Computed values

compound  symmetry  system  theory  calculated lowest direct bandgap [eV]  experiment
WSSe  R3m, no. 160  freestanding sheet, 1L  PBE+D3(BJ)  1.818  WSSe (alloy, P63/mmc): optical gap 1.77 eV (1 layer, micro-photoluminescence peak)
diamond-cubic germanium  -  (001) facet, film thickness: 5.7 Å, termination: H  PBE+D3(BJ)  1.837  -
ordered In0.5Ga0.5N  P3m1, no. 156  (11-20) facet, film thickness 6.7 Å  PBE+D4  0.972  In0.5Ga0.5N (alloy, wurtzite, P63mc): band gap 1.75 eV (film, 295 K, optical absorption)
NaAuO2 (sodium aurate)  C2/m, no. 12  (100) facet, film thickness 8.9 Å  PBE0@PBE  3.832  -
wurtzite copper(I) chloride  P63mc, no. 186  (11-20) facet, film thickness 5.7 Å  PBE+D3(BJ)  2.159  bulk CuCl (F-43m): band gap 3.4 eV
Al4GeO8  C2/m, no. 12  (001) facet, film thickness 22.8 Å  HSE06@PBE  3.694  -
wurtzite zinc oxide  P63mc, no. 186  (10-10) facet, film thickness 11.2 Å  LDA  0.882  bulk ZnO (wurtzite, P63mc): band gap 3.37 eV (bulk)
HfSiC2  P3m1, no. 156  (11-20) facet, film thickness 5.0 Å  GLLB-SC  1.597  -
PbAs2O6  P-31m, no. 162  (11-20) facet, film thickness 5.0 Å  HSE06  4.950  -
Rb2CaH4  I4/mmm  (001) surface, 14.6 Å film  WC  3.056  -
ordered AlAs0.5Sb0.5  R3m, no. 160  -  PBE0@PBE  1.581  -
4H-tin disulfide  P63mc, no. 186  freestanding sheet, thickness of 3 layers  PBE+D3(BJ)  1.600  bulk SnS2 (P-3m1): smallest direct gap 2.88 eV (optical measurement)